First-principles data

L10 AuCu(1 1 0) surface, 12.1 Å thick film by RPBE -> WF 4.24 eV
TaNb3C4 in P-6m2, Hf substituting for Nb (site 2 of 2), 1 in 12 by DFT (PBEsol) -> a 3.687 Å, lattice constant c 8.822 Å, average distance from the dopant site to its 5 nearest neighbors 2.202 Å, per-atom volume change ΔV/V_0 0.669 %
diruthenium phosphide in Fm-3m, No. 225 by DFT-LDA (remark: doubtful: it includes the strain energy of another functional's geometry) -> formation energy per atom -0.32 eV per atom
KNaTaNbO6 in F-43m by DFT (PBEsol) -> formation energy per atom -2.67 eV per atom
Co3NiSi8 in Cmmm, neutral Co interstitial, 24-atom cell, from the pure elements by PET-OMat-S (machine-learned potential) -> defect formation enthalpy ΔH_f -0.55 eV
lead iron tantalate in P4/mmm, No. 123 by AM05 (remark: not the ground state) -> density of states N(E) averaged over approximately E_F ± 0.4 eV 0.269 states/eV per atom, electron spin polarization in an energy window around E_F -42.86 %, maximum spin magnetic moment on a single atom 3.201 μ_B [experiment: Pb2FeTaO6 (alloy, R3m): ordered moment 3.08 μB (for Fe, 10 K, neutron powder diffraction)]
MnPdTe2(11-20) surface in P-3m1, No. 164, 4.1 Å thick film by PW91 -> WF 4.60 eV
hafnium titanate in I-4m2, No. 119, neutral missing O atom (VO) (next to 1 Hf and 2 Ti), pure-element reservoirs, 30-atom supercell by DFT (PBEsol) -> defect formation enthalpy ΔH_f 5.39 eV
body-centered cubic molybdenum by WC -> density of states N(E) averaged over approximately E_F ± 0.2 eV 0.640 states/eV per atom, average electron speed at the Fermi level 7.741 10⁵ m/s
rhombohedral indium(III) oxide(0001) surface, 7.4 Å thick film by HSE06@PBE -> calculated band-gap energy 2.84 eV [experiment: bulk In2O3 (corundum type, R-3c): band gap 3.0 eV (approximate)]
zinc-blende GaP in F-43m by PBEsol+D3(BJ) -> volume 20.1 Å³ per atom [experiment: volume 20.24 Å³/atom (diffraction)]
In6Ga2Se6TeS, sheet by revTPSS (remark: doubtful) -> E_vac − E_CBM 4.21 eV
Mg2CdZnO4(0 1 0) surface in Amm2, No. 38, 4.0 Å thick film by DFT (PBE) -> surface formation energy 2.82 J/m2
GeSiO4 in Cmmm by DFT (PBEsol) -> calculated largest gap near E_F 3.048 eV, calculated ε(lowest unoccupied) − ε(highest occupied) 3.048 eV
diamond cubic silicon by DFT (PBEsol) -> volume 20.0 Å³ per atom [experiment: volume 20.02 Å³/atom (diffraction)]
InGa2Al2As5(11-20) surface in R3m, No. 160, 6.2 Å thick film by DFT (PBEsol) (remark: doubtful: it includes the strain energy of another functional's geometry) -> surface formation energy 0.71 J/m2